When SnGeSi2O8 (space group P3) (at 4 GPa) is calculated with DFT (r2SCAN), the m_h* (harmonic average over directions) is 1.529 m_e.
When YHfRu2 (space group P4/mmm) is calculated with r²SCAN+rVV10, the near-Fermi-level density of states (DOS, window half-width ≈ 0.2 eV) is 0.388 states/eV per atom and the Fermi-surface average of v_F is 7.295 10⁵ m/s.
When diamond-cubic Ge (space group Fd-3m, cubic) is calculated with DFT (LDA), the Hill shear modulus is 54.95 GPa, the isotropic Young's modulus in the Voigt–Reuss–Hill (VRH) scheme is 131.7 GPa, the C11 is 127.7 GPa, the C12 is 45.17 GPa and the C44 is 66.55 GPa. Experiment gives it a shear modulus of 55.3 GPa, a Young's modulus of 131.1 GPa (298 K), a C11 of 128.35 GPa (single crystal, 298 K), a C12 of 48.26 GPa (diamond, single crystal, 298 K, adiabatic) and a C44 of 67.7 GPa (diamond structure, 298 K).
We ran DFT-PBEsol on rhombohedral Sc2InAlN4 (space group R-3m, rhombohedral) (R-3m atomic arrangement with 20% mixed pairs) and found that its heat of formation is -1.3 eV per atom.
We ran rSCAN on monoclinic Ni4Sn3Si (space group Pm, monoclinic) ((010)-plane biaxial strain: +3%) and found that its calculated energy gap is 0.0 eV.
When rhombohedral InGa2AlS6 (space group R3, rhombohedral) is calculated with SevenNet-0 (machine-learned potential), the Hill shear modulus is 18.72 GPa, the isotropic Young's modulus in the Voigt–Reuss–Hill (VRH) scheme is 51.78 GPa, the C11 is 117.8 GPa, the C12 is 77.37 GPa, the C13 is 41.47 GPa and the C33 is 112.3 GPa.
We ran HSE06@PBE on AlBAs2 (space group R3m) and found that its calculated minimum direct energy gap is 1.200 eV.
We ran DFT (r2SCAN) on ZrW2TiSi4 (space group Pmm2) and found that its cell volume per atom is 16 Å³/atom.